Measurements on BaN2Zr (P4/nmm) find a smallest direct gap of 1.99 eV (298 K, diffuse reflectance). With PBEsol, we obtain for BaN2Zr (I-42d) a calculated direct gap Eg,dir of 2.188 eV.